Simulation summary

CuAu-ordered Ga<sub>2</sub>PAs, (001) in-plane biaxial strain of -3%
functional: PET-OMAD-S (machine-learned potential)
strain energy E<sub>s</sub>: 14.13 meV per atom
mean biaxial stress (tension positive): -3.701 GPa

CdHgSe<sub>2</sub> (P-4m2)
functional: DFT (PBEsol)
atomic volume: 28.6 Å³/atom

LaPd<sub>2</sub>Ge<sub>2</sub> (I4/mmm)
functional: MACE-MPA-0 (machine-learned potential)
atomic volume: 19.7 Å³/atom

Al2BSb3 (I-4m2)
functional: HSE06@PBE
computed band gap: 0.69 eV

epsilon-ZrH<sub>2</sub> (I4/mmm)
functional: DFT (LDA)
Debye temperature (elastic): 401.8 K

BeZnS<sub>2</sub> (P3m1)
functional: DFT (PBE)
C<sub>13</sub>: 40.63 GPa
C<sub>33</sub>: 179.9 GPa
C<sub>44</sub>: 37.36 GPa
Poisson's ratio from the Hill-averaged bulk and shear moduli: 0.269
longitudinal sound velocity v<sub>l</sub> (polycrystalline): 6.412 km/s
speed of sound (shear waves, polycrystal): 3.605 km/s

fcc Cu, [111] axis strained uniaxially by +1%
functional: DFT (r2SCAN)
density of states within about 0.2 eV of the Fermi energy: 0.286 states/eV per atom
mean magnitude of the group velocity on the Fermi surface: 11.41 10⁵ m/s
isotropically averaged Drude plasma energy: 9.243 eV
ħω_p,ab: 9.251 eV
Drude plasma energy ħω_p along the c axis: 9.225 eV
direction-averaged ρλ: 6.602 10⁻¹⁶ Ω m²
experimental value: unstrained Cu (Fm-3m): plasma energy = 8.8 eV (Drude fit to optical data), plasma energy = 9.3 eV (bulk), plasma energy = 9.3 eV (bulk, Drude parameter)

Ca<sub>3</sub>SnN (Pm-3m)
functional: DFT (PBEsol)
remark: doubtful
λ: 0.378

Rb<sub>4</sub>Br<sub>3</sub>Cl (Pm-3m)
functional: DFT (PBEsol)
incompressibility: 14 GPa

wurtzite BP
functional: r2SCAN+rVV10
atomic volume: 11.6 Å³/atom
experimental value: BP (F-43m): volume = 11.77 Å³/atom (diffraction)

SnSi<sub>3</sub> (P-4m2)
functional: SCAN
ΔH<sub>f</sub>: 0.14 eV/atom

RbO<sub>3</sub>Cl (R3m)
functional: DFT (r2SCAN)
atomic volume: 17.1 Å³/atom
experimental value: volume = 17.51 Å³/atom (diffraction)

cubic TiC, +2.4% biaxial (001) strain at constant perpendicular cell length
functional: DFT (PBE)
density of states within about 0.2 eV of the Fermi energy: 0.154 states/eV per atom
mean magnitude of the group velocity on the Fermi surface: 5.622 10⁵ m/s
strain energy E<sub>s</sub>: 21.42 meV per atom
mean biaxial stress (tension positive): 13.16 GPa

Zn<sub>2</sub>SeTe (P-4m2), [001] axis strained uniaxially by +3%
functional: DFT (PBEsol)
atomic volume: 25.3 Å³/atom

wurtzite GaN, (0001) in-plane biaxial strain of -2.25%
functional: r2SCAN+D3(BJ)
computed band gap: 2.60 eV
experimental value: unstrained GaN (P63mc): band gap = 3.39 eV (300 K)

ScTiN<sub>2</sub> (P4/mmm)
functional: DFT (PBE)
atomic volume: 10.4 Å³/atom

In<sub>2</sub>PAs (R-3m)
functional: r2SCAN+D4
incompressibility: 81 GPa

YScGaN3 (P3m1)
functional: DFT (PBEsol)
computed lowest direct band-gap energy E<sub>dir</sub>: 1.717 eV

CaMg<sub>2</sub>Bi<sub>2</sub> (P-3m1)
functional: WC
hole effective mass (harmonic mean over directions): 0.095 m0
experimental value: hole mass = 0.46 m_e (single crystal, density-of-states mass from room-temperature Seebeck and Hall data)

B2 CoAl (Pm-3m), (001) in-plane biaxial strain of -1.5%
functional: EAM (force field)
strain energy E<sub>s</sub>: -0.295 meV per atom
mean biaxial stress (tension positive): 1.877 GPa

Ti<sub>2</sub>RuAl (P4/mmm)
functional: DFT (PBEsol)
crystallographic density D<sub>x</sub>: 6.239 g/cm^3
average distance from each atom to its closest neighbor: 2.660 Å
unit-cell edge length a: 3.113 Å
unit-cell parameter c: 6.147 Å
⟨d<sub>NN</sub>⟩ (Al site, 8-fold coordination): 2.737 Å

B2 RhAl (Pm-3m), pressure: 3 GPa
functional: DFT (r2SCAN)
atomic volume: 13.0 Å³/atom

halite (NaCl)
functional: DFT (PBE)
longitudinal sound velocity v<sub>l</sub> (polycrystalline): 4.523 km/s
speed of sound (shear waves, polycrystal): 2.612 km/s
Debye temperature (elastic): 303.3 K
experimental value: longitudinal speed of sound = 4.549 km/s (halite), transverse speed of sound = 2.591 km/s (NaCl structure, polycrystal, derived from elastic constants and density, VRH average), Debye temperature = 281 K (298 K, calorimetric, room temperature fit)

ZrHfC2 (P4/mmm)
functional: SCAN
density of states within about 0.2 eV of the Fermi energy: 0.119 states/eV per atom

Ti<sub>2</sub>Fe (I4/mcm)
functional: DFT (PBEsol)
ΔH<sub>f</sub>: -0.22 eV/atom

Hf4C3N (Pm-3m)
functional: DFT (PBEsol)
ΔH<sub>f</sub>: -1.32 eV/atom

GaAl<sub>2</sub>BN<sub>4</sub> (I-42m)
functional: PET-OMat-S (machine-learned potential)
modulus of rigidity (Hill average): 145.4 GPa
VRH-averaged elastic modulus E: 355.8 GPa
C<sub>11</sub>: 343.9 GPa
C<sub>12</sub>: 151.4 GPa
C<sub>13</sub>: 151.3 GPa
C<sub>33</sub>: 336.1 GPa

delta′-NbN
functional: DFT (PBEsol)
C<sub>13</sub>: 181.8 GPa
C<sub>33</sub>: 660.7 GPa
C<sub>44</sub>: 212.8 GPa
Poisson's ratio from the Hill-averaged bulk and shear moduli: 0.246
longitudinal sound velocity v<sub>l</sub> (polycrystalline): 8.546 km/s
speed of sound (shear waves, polycrystal): 4.963 km/s
experimental value: NbN (hexagonal epsilon-NbN, P63/mmc): Poisson's ratio = 0.272 (ceramic, 300 K, ultrasonic interferometry), longitudinal speed of sound = 8.77 km/s (ceramic, 300 K, ultrasonic interferometry), transverse speed of sound = 4.91 km/s (ceramic, 300 K, ultrasonic interferometry)

CaLi (Pm-3m)
functional: DFT (PBE)
incompressibility: 17 GPa

LaAlGe (I41md), +1.2% biaxial strain in the (001) plane
functional: PET-OMAD-S (machine-learned potential)
atomic volume: 23.3 Å³/atom
experimental value: unstrained LaAlGe (I41md): volume = 23.23 Å³/atom (diffraction)

rhombohedral Al<sub>4</sub>C<sub>3</sub> (R-3m), (0001) in-plane biaxial strain of +1%
functional: MACE-MPA-0 (machine-learned potential)
atomic volume: 11.8 Å³/atom
experimental value: unstrained Al4C3 (R-3m): volume = 11.42 Å³/atom (diffraction)

wurtzite MgTe (P6<sub>3</sub>mc)
functional: HSE06@PBE
computed lowest direct band-gap energy E<sub>dir</sub>: 3.280 eV
experimental value: band gap = 3.49 eV (β, wurtzite, direct)